HSE gives L12 TaAl3 a lowest optical phonon frequency at Γ (imaginary shown as negative) of 197.5 cm-1.

GGA-PBEsol gives the magnesium tin oxide Mg2SnO4 (Pbam) a lowest optical phonon frequency at Γ (imaginary shown as negative) of 110.0 cm-1, an average lattice thermal conductivity at 300 K of 9.483 W/(m·K) and a mean κ_lat of the monoisotopic crystal at T = 300 K of 9.650 W/(m·K).

PET-OMAD-S (machine-learned potential) gives the calcium lead hafnium oxide CaPbHf2O6 (Imm2) a lowest optical phonon frequency at Γ (imaginary shown as negative) of -51.58 cm-1.

GGA-PBEsol gives the lithium thallium sulfide LiTlS (P3m1) (sheared by +1.12% between the [0001] and [1-100] axes) a lowest optical phonon frequency at Γ (imaginary shown as negative) of 107.7 cm-1, a mean high-frequency relative permittivity of 7.451 and a direction-averaged n(0) of 2.730.

SevenNet-l3i5 (machine-learned potential) gives YCo2SiAs (I4mm) a lowest optical phonon frequency at Γ (imaginary shown as negative) of 139.9 cm-1.

r²SCAN predicts that In3AlAs4 (R3m) (+0.8% uniaxial strain along [11-20]) has a lowest optical phonon frequency at Γ (imaginary shown as negative) of 38.18 cm-1.

r²SCAN predicts that SnS2 (Fd-3m) (+1.8% shear strain between [001] and [110]) has a lowest optical phonon frequency at Γ (imaginary shown as negative) of 62.69 cm-1, a mean high-frequency relative permittivity of 6.375 and a direction-averaged n(0) of 2.525. Experimentally, unstrained SnS2 (P-3m1) has an electronic permittivity of 5.7 (along c) and a refractive index of 2.16 (at 589 nm, least principal value).

HSE06+D3(BJ) predicts that beta-C2H2O4 (3 GPa) has a lowest optical phonon frequency at Γ (imaginary shown as negative) of 86.63 cm-1.

GGA-PBEsol predicts that Fr2Ga2P2O (C2/m) (using the Fr2Ga2As2O cell parameters) has a lowest optical phonon frequency at Γ (imaginary shown as negative) of 35.59 cm-1.

optB88-vdW predicts that L1₂-ordered Pt3Ag (ε_[110] = +1%, uniaxial) has a lowest optical phonon frequency at Γ (imaginary shown as negative) of 113.0 cm-1.

HSE gives the barium iron rhodium phosphide BaFeRhP2 (I-4m2) a lowest optical phonon frequency at Γ (imaginary shown as negative) of 86.97 cm-1.

PET-MAD-S 1.6 (machine-learned potential) gives the scandium aluminum nitride ScAlN2 (P4/mmm) (-0.8% isotropic strain within the (001) plane) a lowest optical phonon frequency at Γ (imaginary shown as negative) of 135.7 cm-1.

GGA-PBEsol gives Sr2SiAl7 (P-4m2) a lowest optical phonon frequency at Γ (imaginary shown as negative) of 34.08 cm-1, a phonon-limited in-plane resistivity ρab at 300 K of 23.29 μΩ cm, a λep of 0.510 and an electron mean free path (EMFP) at 300 K of 6.689 nm.

r²SCAN gives the barium gold nitride Ba2AuN (R-3m) a lowest optical phonon frequency at Γ (imaginary shown as negative) of 52.97 cm-1, an average lattice thermal conductivity at 300 K of 0.965 W/(m·K), a 300 K lattice thermal conductivity (LTC) transverse to the c axis of 0.945 W/(m·K), a phonon thermal conductivity along the c-axis at 300 K of 1.005 W/(m·K) and a mean κ_lat of the monoisotopic crystal at T = 300 K of 0.965 W/(m·K).

HSE predicts that TaRhNi2 intermetallic (I4/mmm) has a lowest optical phonon frequency at Γ (imaginary shown as negative) of 137.0 cm-1.

r²SCAN predicts that MgLaSn2 intermetallic (P4/mmm) has a lowest optical phonon frequency at Γ (imaginary shown as negative) of 61.42 cm-1.